Simulation summary

C$_{3}$Si$_{2}$Ti in P3m1, trigonal was studied in HSE06 hybrid DFT, where its calculated energy gap equals 1.6 eV. GeHf$_{3}$O$_{8}$ in R-3, rhombohedral was studied in HSEsol, where its calculated energy gap equals 5.2 eV. Within AM05, BePbS$_{2}$ in R-3m, rhombohedral is found to have a density of states within about 0.2 eV of the Fermi energy of 0.086 states/eV per atom. magnesium metal in R-3m, rhombohedral was studied in DFT (PBE), where its V/N equals 23 Å3/atom. Measurements on Mg (P63/mmc) find a volume of 23.79 Å³/atom (diffraction). Within vdW-DF, Nb3VO8 in Cmmm (remark: not the ground state) is found to have a net magnetic moment μ of 0.3 μB per atom. Within vdW-DF2, CGe$_{4}$Si$_{4}$Sn in R3m, rhombohedral (P = 3 GPa) is found to have a V/N of 22 Å3/atom. B2 MgTl (-0.75% biaxial strain parallel to (001)) was studied in PET-MAD-S 1.6 (machine-learned potential), where its V/N equals 24 Å3/atom. In experiments on unstrained MgTl (Pm-3m), the volume is 23.88 Å³/atom (diffraction). thallium gallium sulfide in P-6m2, hexagonal was studied in r2SCAN+D3(BJ), where its harmonic average of the effective mass of holes over crystal directions equals 0.352 m_0. Within r2SCAN+rVV10, BC$_{2}$V in P6$_{3}$mc, hexagonal is found to have a formation energy per atom of 0.3 eV per atom. Ge$_{2}$PbSi in Pmm2, orthorhombic was studied in RPBE, where its formation energy per atom equals 0.2 eV per atom. Within PBEsol+D3(BJ), In2BP2As in P3m1 is found to have a density of states within about 0.2 eV of the Fermi energy of 0.100 states/eV per atom. AsCu$_{2}$Mn$_{2}$Sb in P2$_{1}$/m, monoclinic was studied in DFT (PBE), where its net magnetic moment μ equals 1.2 μB per atom. Within B3LYP, C$_{3}$GeSi$_{3}$Sn in Cm, monoclinic (ε = +3% along [100], all other strain components zero) is found to have a calculated energy gap of 1.3 eV. Within DFT-LDA, HgMgSe$_{2}$ in Pm, monoclinic is found to have a calculated minimum direct band gap of 0.486 eV. Pb$_{3}$S$_{2}$Se in P-3m1, trigonal was studied in DFT (PBEsol) (remark: without LO-TO splitting), where its ω$_{max}$(Γ) equals 228 1/cm. AsGa$_{2}$In$_{2}$P$_{3}$ in R3m, rhombohedral was studied in MACE-MPA-0 (machine-learned potential), where its V/N equals 24 Å3/atom. CNNbTa in Pm, monoclinic (+1% biaxial strain parallel to (001)) was studied in r2SCAN meta-GGA, where its density of states within about 0.2 eV of the Fermi energy equals 0.529 states/eV per atom. Within r2SCAN meta-GGA, AlCu$_{2}$InO$_{4}$ in P-3m1, trigonal ((0001)-plane biaxial strain: +1.6%, cell clamped out of plane) is found to have a calculated minimum direct band gap of 1.724 eV. Within DFT (PBE), AlAsIn$_{3}$N$_{3}$ in Pmmm, orthorhombic is found to have a D$_{calc}$ of 6.676 g/cm³, an average nearest-neighbour interatomic distance of 2.238 Å, an a-axis lattice constant of 3.267 Å, a b lattice parameter of 5.014 Å, a lattice parameter c of 7.416 Å and a mean distance between the nitrogen site and the 6 closest atoms of 2.404 Å. Within PET-OMat-S (machine-learned potential), CoCu$_{2}$In$_{6}$Pd$_{3}$ in P2/m, monoclinic is found to have a formation energy per atom of -0.2 eV per atom. Within DFT (PBEsol), AlMn$_{2}$Zn in P4/mmm, tetragonal (under uniaxial strain of +1.6% in the [001] direction) is found to have a net magnetic moment μ of 1.3 μB per atom. As$_{4}$Ga$_{3}$In in P1, triclinic (ordered Cm structure with 42% unlike-atom pairs) was studied in SevenNet-0+D3(BJ) (machine-learned potential), where its V/N equals 24 Å3/atom. Within DFT (PBEsol), CaO$_{2}$Zn in P3m1, trigonal (+1% biaxial strain parallel to (0001)) is found to have a strain-induced change in total energy of 1.789 meV per atom and an average in-plane stress (σ$_{xx}$ + σ$_{yy}$)/2 (tensile > 0) of 2.714 GPa. Within DFT (PBEsol), Cd$_{2}$S$_{3}$SeSn$_{2}$ in Cm, monoclinic (P = 6 GPa) is found to have an a-axis lattice constant of 12.62 Å, a b lattice parameter of 3.931 Å, a lattice parameter c of 6.799 Å, a D$_{calc}$ of 6.387 g/cm³, an average nearest-neighbour interatomic distance of 2.690 Å and a shortest center-to-vertex distance in the Cd coordination polyhedron of 2.618 Å. Within DFT-LDA, Ba$_{2}$NbO$_{6}$Sc in P4/mmm, tetragonal ((001)-plane biaxial strain: +1.6%, cell clamped out of plane) is found to have a calculated minimum direct band gap of 0.533 eV. Within HSE06@PBE, GeO$_{8}$Si$_{3}$ in P3m1, trigonal is found to have a calculated minimum direct band gap of 6.656 eV. Within MACE-MPA-0 (machine-learned potential), Re$_{3}$Rh$_{5}$ in Pmm2, orthorhombic is found to have a formation energy per atom of -0.1 eV per atom. Within WC, CoNi$_{3}$Si$_{8}$ in Cmmm, orthorhombic is found to have a calculated energy gap of 0.0 eV. Ag$_{5}$Cl$_{3}$I$_{2}$ in Immm, orthorhombic (+3% biaxial strain parallel to (001)) was studied in GFN1-xTB (tight binding), where its calculated energy gap equals 1.4 eV. Within RPBE, HgY in Pm-3m, cubic is found to have a density of states within about 0.2 eV of the Fermi energy of 1.036 states/eV per atom and an average band velocity magnitude at E$_{F}$ of 3.632 10⁵ m/s. Within r2SCAN meta-GGA, Sn2CdMgPbS5 in Amm2 (remark: doubtful: it includes the strain energy of another functional's geometry) is found to have a formation energy per atom of -0.7 eV per atom. Nb4AsP3 in C2 (+4.5% shear strain between [001] and [010]) was studied in DFT (PBE) (remark: doubtful), where its density of states within about 0.2 eV of the Fermi energy equals 0.122 states/eV per atom.